filled skutterudite CeRu4Sb12 was studied in r²SCAN, where its cohesive energy (Ec) equals 3.91 eV per atom. Within r2SCAN-L, CrF3 (space group R-3c) (remark: in its own antiferromagnetic order) is found to have a net magnetic moment μ of 0.00 Bohr magnetons per atom. AuCl3 (space group P21/c) was studied in GGA-PBEsol, where its ΔHf equals -0.32 eV per atom. In the lab, it shows a formation enthalpy of -117.6 kJ/mol (298.15 K). HoN (space group Fm-3m) was studied in OFR2, where its volume per atom equals 14.1 Å3/atom. Experiment gives HoN (Fm-3m) a volume of 14.47 Å³/atom (diffraction). Within SCAN, Br2 Mg1 (space group P-3m1) is found to have a ΔHf of -1.70 eV per atom. Experimentally, Br2 Mg1 (P-3m1) has a formation enthalpy of -524.3 kJ/mol, or -1.811 eV/atom (hexagonal, 298 K). Ba2 O6 W1 Zn1 (space group Fm-3m) was studied in HSEsol, where its a-axis lattice constant equals 8.043 angstrom. Measurements on it find a = 8.116 Å. Within revPBE+D3, Cl3 Re1 (space group R-3m) is found to have a ΔHf of -0.72 eV per atom. Measurements on it find a formation enthalpy of -264 kJ/mol, or -0.684 eV/atom (298 K). Within r2SCAN+U, harmonic, olivine LiNiPO4 (remark: without LO-TO splitting) is found to have an ω_max(Γ) of 1139 cm-1.